InF3·3H2O (space group Pc)
functional: r2SCAN+rVV10
formation enthalpy: -1.62 eV per atom

RbAuS2 (space group P4/mbm)
functional: HSE06
computed lowest direct bandgap: 2.57 eV

Hf2Nb3 (space group I4/mmm)
functional: r2SCAN
planar-surface α_s: 32 %
plasmonic figure of merit −ε′/ε″ at 633 nm: 0.81
optical reflectance for 633 nm light: 63 %
daylight transmission through a film of thickness 10 nm: 38 %

KCu2Se2 (space group I4/mmm)
functional: r2SCAN
cell volume per atom: 21.4 Å^3/atom
experiment: KCu2Se2 (Fmmm): volume 21.91 Å³/atom (diffraction)

ThGeH (space group Cmcm)
functional: r2SCAN
D_calc: 9.80 g/cm³
decomposition energy ΔE_d (compound minus competing phases): -9 meV/atom
E_coh per atom: 4.76 eV per atom
DOS(E_F): 0.43 per eV per atom

MgPd2Hg (space group P4/mmm)
functional: r2SCAN
D_calc: 10.97 g/cm³
decomposition energy ΔE_d (compound minus competing phases): 45 meV/atom
E_coh per atom: 3.07 eV per atom
DOS(E_F): 0.24 per eV per atom

layered hexagonal AlN (space group P63/mmc)
functional: HSE06
formation enthalpy: -1.40 eV per atom
experiment: AlN (P63mc): formation enthalpy -302 kJ/mol

YNiAs (space group P-6m2)
functional: r2SCAN, with a core hole
mean Ni 2p3/2 core-level binding energy from core-hole calculations: 852.36 eV
range of Ni 2p3/2 core-level binding energies across sites: 0.00 eV

IrInGa2 (space group P42/mnm)
functional: r2SCAN
D_calc: 9.88 g/cm³
decomposition energy ΔE_d (compound minus competing phases): 84 meV/atom
E_coh per atom: 4.10 eV per atom

KPd3Bi4 (space group P-3m1)
functional: PBEsol
total magnetic moment per atom: 0.00 μ_B/atom

SrS4O13 (space group P1), spin-paired calculation
functional: r2SCAN+rVV10
formation enthalpy: -1.61 eV per atom

tetragonal LaVO4
functional: r2SCAN
cell volume per atom: 15.2 Å^3/atom
experiment: LaVO4 (P21/c): volume 13.90 Å³/atom (293 K, diffraction)

Mn2Rh4SnSb (space group R-3m)
functional: r2SCAN
computed VBM–CBM gap: 0.00 eV

K2Ba2SbAs (space group P-6m2), element: Ba
functional: PET-OMAD, harmonic (on a structure that the potential relaxed and DFT didn't)
lowest zone-center optical phonon frequency (MLIP, imaginary shown as negative): 48 cm-1
ω_max(Γ) (MLIP, no LO-TO splitting): 135 cm-1
lowest vibrational wavenumber among modes that double the unit cell (machine-learned force field, negative when imaginary): 28 cm-1
imaginary soft-mode frequency from an ML potential (most negative value, 0 if none): 0 cm-1
highest phonon frequency from a machine-learned interatomic potential: 152 cm-1
average vibrational frequency calculated with a machine-learned force field: 88 cm-1

Na3PSe2S2 (space group Fmm2)
functional: r2SCAN+rVV10
cell volume per atom: 22.4 Å^3/atom

HBO2 (space group Pna21)
functional: r2SCAN
cell volume per atom: 6.8 Å^3/atom
experiment: HBO2 (P21/c): volume 8.87 Å³/atom (diffraction)

Pb2RhTaO6 (space group R-3), temperature: 300
functional: Boltzmann equation in PET-MAD (on a structure that the potential relaxed and DFT didn't)
thermal-conductivity-weighted median phonon mean free path at 300 K from the BTE with a machine-learning interatomic potential: 1.5 nm

LiSn2As2 (space group R-3m)
functional: r2SCAN
logarithmic moment ω_log of the Eliashberg spectral function at the r2SCAN level: 6.8 meV
r2SCAN London penetration depth λ_L in the clean limit: 79 nm
r2SCAN superconducting coherence length in the clean limit: 158 nm
superconducting gap variation over the Fermi surface (r2SCAN): 30 %
r2SCAN-calculated λ × mean-squared phonon energy: 96 meV²

NbO2F (space group P-6m2)
functional: PBEsol, of the electrons alone
refr. index: 2.058
birefringence: 0.508

RbOH (space group Cmc21)
functional: r2SCAN
cell volume per atom: 15.7 Å^3/atom

LiScIn2F6 (space group Fm-3m)
functional: r2SCAN+rVV10
total magnetic moment per atom: 0.00 μ_B/atom

PaCuP2 (space group P3m1)
functional: r2SCAN
formation enthalpy: -0.77 eV per atom

AlGeF7 (space group Imma)
functional: r2SCAN
total magnetic moment per atom: 0.00 μ_B/atom

ordered K2Mg0.5Zn0.5O2 (space group I222), temperature: 300
functional: r2SCAN
four-phonon contribution to the total scattering rate of heat-carrying phonons at 300 K (BTE, r2SCAN): 21 %
κ-weighted median phonon MFP (r2SCAN, BTE, 300 K): 3.1 nm